DFT results

Q: What does rSCAN give for SnLaZn (P4/nmm)?
A: The DOS near E$_F$ (about ±0.2 eV) is 0.524 states/eV per atom.

Task: estimate the DFT-LDA result for Ga$_2$PtRhTi$_2$ (P$\bar{6}$m2) (+1.6% biaxial strain in the (0001) plane).
Answer: DOS near E$_F$ (about ±0.2 eV) 0.543 states/eV per atom

Task: estimate the r2SCAN meta-GGA result for La$_2$TeS (P6$_3$/mmc).
Answer: DOS near E$_F$ (about ±0.2 eV) 0.339 states/eV per atom

Q: What does r2SCAN meta-GGA give for V2Al3 (P4/m)?
A: The DOS near E$_F$ (about ±0.2 eV) is 0.612 states/eV per atom.

Task: estimate the r2SCAN meta-GGA result for GeSn$_4$C (Cm) (at 1.5 GPa).
Answer: DOS near E$_F$ (about ±0.2 eV) 0.120 states/eV per atom

Q: What does HSE06 hybrid DFT give for AgLi (R$\bar{3}$m)?
A: The DOS near E$_F$ (about ±0.2 eV) is 0.287 states/eV per atom and the Fermi velocity averaged over the Fermi surface is 11.69 10⁵ m/s.

Q: What does LAK give for BiSnCu (P6$_3$mc) (remark: doubtful: it relaxed to a cell whose proportions differ from the given one's by over 8%)?
A: The DOS near E$_F$ (about ±0.2 eV) is 0.354 states/eV per atom.

Q: What does DFT (PBEsol) give for PtPd2 (P-3m1) (+3% biaxial strain in the (0001) plane, other dimensions held)?
A: The DOS near E$_F$ (about ±0.2 eV) is 2.064 states/eV per atom, the Fermi velocity averaged over the Fermi surface is 2.881 10⁵ m/s, the strain energy per atom is 39.33 meV atom⁻¹ and the mean in-plane normal stress in the tension-positive convention is 13.01 GPa.

Measurements on unstrained Pt3Mn (Pm-3m) find an ordered moment of 3.6 μB (for Mn, 77 K, neutron diffraction with magnetization).
Task: estimate the DFT-LDA result for Pt$_3$Mn (Pm$\bar{3}$m) (on the lattice of MnFe3).
Answer: DOS near E$_F$ (about ±0.2 eV) 1.027 states/eV per atom, Fermi velocity averaged over the Fermi surface 4.382 10⁵ m/s and highest spin magnetic moment among all atomic sites 0.000 μ_B

Task: estimate the r2SCAN meta-GGA result for AlZnBa$_2$ (R3m).
Answer: DOS near E$_F$ (about ±0.2 eV) 1.033 states/eV per atom, Fermi velocity averaged over the Fermi surface 2.440 10⁵ m/s, direction-averaged ω$_p$ 2.537 eV, in-plane Drude plasma frequency 2.858 eV, directionally averaged resistivity–mean free path product 25.57 10⁻¹⁶ Ω m² and basal-plane ρλ 21.02 10⁻¹⁶ Ω m²

Q: What does HSE06 hybrid DFT give for Au$_5$Pd (Cmmm) (on the lattice of NiAu5)?
A: The DOS near E$_F$ (about ±0.2 eV) is 0.232 states/eV per atom.

Experimentally, ZrN (Fm-3m) has a plasma energy of 8.07 eV (at room temperature, by spectroscopic ellipsometry, on an epitaxial film), a plasma energy of 7.35 eV (film, 295 K, Drude-Lorentz fit to published optical spectra) and a plasma energy of 7.66 eV (film, 295 K, Drude-Lorentz fit to published optical spectra).
Q: What does DFT (PBEsol) give for rock-salt ZrN (Fm-3m) (-3% uniaxial strain along [111])?
A: The DOS near E$_F$ (about ±0.2 eV) is 0.312 states/eV per atom, the Fermi velocity averaged over the Fermi surface is 10.33 10⁵ m/s, the direction-averaged ω$_p$ is 8.826 eV, the in-plane Drude plasma frequency is 8.795 eV, the Drude plasma frequency for light polarized along c is 8.887 eV and the directionally averaged resistivity–mean free path product is 6.781 10⁻¹⁶ Ω m².

Task: estimate the HSE06 hybrid DFT result for MoIrGeSi (Cmmm).
Answer: DOS near E$_F$ (about ±0.2 eV) 0.394 states/eV per atom

Task: estimate the r2SCAN+D3(BJ) result for Cu$_3$Li$_5$ (P4/mmm) (on the lattice of Au5Cu3).
Answer: DOS near E$_F$ (about ±0.2 eV) 0.317 states/eV per atom

Task: estimate the HISS+SOC result for RhBa$_2$ (P$\bar{3}$m1) (on the lattice of Ba2Au).
Answer: DOS near E$_F$ (about ±0.2 eV) 0.669 states/eV per atom and Fermi velocity averaged over the Fermi surface 4.396 10⁵ m/s

Task: estimate the HSE06 hybrid DFT result for Al$_2$AgAu$_2$La (P$\bar{3}$m1) (on the lattice of SrAu2AgAl2).
Answer: DOS near E$_F$ (about ±0.2 eV) 0.415 states/eV per atom